First-principles data

orthorhombic iron(III) niobate (No. 65)
functional: PBE
remark: not the ground state
magnetization M: 0.83 Bohr magnetons per atom

Mn (Im-3m)
functional: r2SCAN
magnetization M: 1.14 Bohr magnetons per atom

rhombohedral Co3NiCu (No. 160), uniaxial strain ∥ [0001]: -0.8%
functional: PBE
magnetization M: 1.09 Bohr magnetons per atom

cubic cobalt (No. 225)
functional: PBE
magnetization M: 1.68 Bohr magnetons per atom
observed: saturation moment per atom 1.7 μB (fcc, bulk phase value)

sarcopside-type Ni3P2O8, at 9 GPa
functional: PBE+U
magnetization M: 0.46 Bohr magnetons per atom

LiCoOsO4 (P4122)
functional: PBE+U
magnetization M: 0.00 Bohr magnetons per atom

Heusler MnNi2Si
functional: LDA
magnetization M: 0.88 Bohr magnetons per atom

tetragonal ordered EuCd0.5Zn0.5 (No. 123), at 1 GPa
functional: r2SCAN
magnetization M: 3.52 Bohr magnetons per atom

monoclinic FeCo3Zn4O8 (No. 8)
functional: r2SCAN
magnetization M: 0.44 Bohr magnetons per atom

cubic LiCo3C (No. 221), fixed ScCo3C cell
functional: PBE
magnetization M: 0.42 Bohr magnetons per atom

TiV2TaO8 (Pm)
functional: revTPSS
magnetization M: 0.25 Bohr magnetons per atom

orthorhombic FeCoPtNi (No. 47)
functional: PBE
magnetization M: 1.44 Bohr magnetons per atom
observed: Fe0.25Co0.25Ni0.25Pt0.25 (alloy, Fm-3m): saturation moment per atom 1.456 μB (50 K, isothermal magnetization curve)